Calculated properties

| Formula | Symmetry | Case | Theory | Remark | Result | measured |
|---|---|---|---|---|---|---|
| LaPSc | I4/mmm, tetragonal | Zr on the Sc site, 25% Zr | r2SCAN meta-GGA | - | unit-cell parameter a 4.224 Å; lattice parameter c 15.87 Å; average bond length at the dopant site (8 nearest neighbors) 2.901 Å; ΔV/V (per-atom volumes) -0.364 % | - |
| AsCr3 | Pm-3n, cubic | neutral As monovacancy, 32-atom cell | PBEsol+DMFT | - | largest screened d-shell local moment in the paramagnetic phase 0.236 Bohr magnetons; max. instantaneous d moment 1.978 Bohr magnetons | - |
| Cu3O2S3Sr2 | Imm2, orthorhombic | - | MACE-MPA-0 (machine-learned potential) | doubtful: the cell and its end members may not have kept one structure | ΔE_mix vs. Immm Sr2Cu3O5 and Immm Sr2Cu3S5 111.8 meV/atom | - |
| CrRh2Se4 | P-1, triclinic | Mn on the Rh site, 1 in 8 | PBEsol+DMFT | - | largest screened d-shell local moment in the paramagnetic phase 4.122 Bohr magnetons; max. instantaneous d moment 4.209 Bohr magnetons | - |
| ordered Sn0.5Si0.4Ge0.1 | Cm, monoclinic | - | HSEsol | doubtful: it includes the strain energy of another functional's geometry | ΔE_mix vs. Cm SnGe and Cm SnSi 6.533 meV/atom | - |
| ErZn2 | Imma, orthorhombic | - | HSE06 hybrid DFT | - | DOS near E_F (about ±0.2 eV) 0.456 states/eV per atom; spin polarization around the Fermi energy -8.07 %; largest local spin magnetic moment μ_spin 3.051 Bohr magnetons | - |
| AsB2Ga4P4Sb | C222, orthorhombic | - | HSE06 hybrid DFT | - | calculated band-gap energy 0.85 eV | - |
| Al2CuNiPt2Ti2 | P-4m2, tetragonal | - | BEEF-vdW | - | DOS near E_F (about ±0.4 eV) 0.624 states/eV per atom | - |
| B2Mo5P | I4/mcm, tetragonal | - | PBEsol+DMFT | - | calculated band-gap energy 0.00 eV | - |
| HfP6Y5 | C2/m, monoclinic | - | r²SCAN+SOC | - | DOS near E_F (about ±0.4 eV) 0.160 states/eV per atom | - |
| Y5Co2Cu | Fmmm | neutral Cu vacancy, 32-atom cell | DFT (PBEsol) | doubtful: it relaxed to a cell whose proportions differ from the given one's by over 8% | DOS near E_F (about ±0.4 eV) 1.081 states/eV per atom | - |
| (010)-oriented Ga5Mg surface | C2/m, monoclinic | 8.0 Å film | DFT (PBEsol) | - | surface energy per unit area 0.75 J m⁻² | - |
| CdC4N2H4Cl2 | C2/m, monoclinic | - | evGW0@PBEsol | - | calculated maximum gap around the Fermi energy 5.391 eV; calculated E_LUMO − E_HOMO 5.391 eV | - |
| (100)-oriented CdNa2S4Sn surface | I-4, tetragonal | 9.7 Å film | r2SCAN meta-GGA | - | ionisation energy 5.88 eV | - |
| (10-10)-oriented Cu2GaRuSc4 surface | R-3m, rhombohedral | 3.9 Å film | DFT (PBEsol) | - | surface energy per unit area 1.66 J m⁻² | - |
| AuCa2Pt | Amm2, orthorhombic | - | HSE12s | - | DOS near E_F (about ±0.2 eV) 0.293 states/eV per atom; mean magnitude of the group velocity on the Fermi surface 8.208 10⁵ m/s | - |
| Al4Au4Ba3 | I-42m, tetragonal | neutral Al monovacancy, 33-atom cell | r2SCAN meta-GGA | - | DOS near E_F (about ±0.4 eV) 0.568 states/eV per atom | - |
| BiO4Ta | P-1, triclinic | - | HSE06 hybrid DFT | - | calculated maximum gap around the Fermi energy 4.253 eV; calculated E_LUMO − E_HOMO 4.253 eV | band gap 3.06 eV (powder, UV-vis diffuse reflectance) |
| Al6Co6Li6Nb4TaV | P1, triclinic | - | PET-OMat-S (machine-learned potential) | - | mean atomic volume 13.4 A^3/atom | - |
| NbS | P-3m1, trigonal | Zr on the Nb site, 1 in 18 | r2SCAN meta-GGA | - | DOS near E_F (about ±0.4 eV) 0.594 states/eV per atom | - |
| (100)-oriented Al4As3GaSb2 surface | I-4m2, tetragonal | 6.2 Å film | HISS | - | calculated band-gap energy 0.76 eV | - |
| (11-20)-oriented AlInPSb surface | P3m1, trigonal | 8.5 Å film | vdW-DF2 | - | E_vac − E_CBM 3.90 eV | - |
| (100)-oriented CoIr2 surface | C2/m, monoclinic | 14.0 Å film | BLYP | - | DOS near E_F (about ±0.2 eV) 1.341 states/eV per atom; spin polarization around the Fermi energy -7.81 %; largest local spin magnetic moment μ_spin 1.547 Bohr magnetons | - |
| (111)-oriented Pt3Yb surface | Pm-3m, cubic | 7.0 Å film | r2SCAN meta-GGA | - | z_max − z_min of the slab's atomic positions 5.218 Å | - |